formula, symmetry, system, theory, result, measured
Mg2Sr6Sb2Te5, R-3m, -, r2SCAN+rVV10, magnetic moment 0.0 μB/atom, -
indium (In), I-43d, -, r2SCAN+rVV10, crystallographic density Dx 7.39 g cm⁻³; E_compound − E_competing phases 8 meV atom⁻¹; atomisation energy per atom 2.65 eV per atom; density of states at the Fermi energy 0.45 per eV per atom, "In (A6, I4/mmm): density = 7.31 g/cm³ (298 K); In (I4/mmm): cohesive energy = 2.52 eV per atom (0 K)"
Ta2TiSc4N8, C2/m, -, r2SCAN, average volume per atom 11 Å^3/atom, -
RuOsTe4, P21/c, (10-1) surface, r2SCAN+rVV10, workfunction 4.8 eV, -
Al13Gd9Ca3Si7O44N4, C2, -, PBEsol ΔSCF, Ce³⁺ Stokes shift 0.35 eV, -
Ni2PtAl3, Cmmm, "(041) surface, no spin", r2SCAN, workfunction 4.7 eV, -
corundum-type V2O3, R-3c, -, r2SCANh, average volume per atom 10 Å^3/atom, volume = 9.91 Å³/atom (diffraction)
InLa5N4, P6_3/mmc, -, "r2SCAN, harmonic", "lowest zone-center optical phonon frequency from r2SCAN (imaginary modes shown as negative) 18 cm^-1; highest zone-centre mode frequency from r²SCAN, neglecting LO–TO splitting 436 cm^-1; lowest r2SCAN phonon frequency at zone-boundary points q = G/2 (negative if imaginary) -42 cm^-1; largest imaginary phonon frequency (r2SCAN, given as negative, 0 if none) -42 cm^-1; upper limit of the r2SCAN phonon spectrum 436 cm^-1", -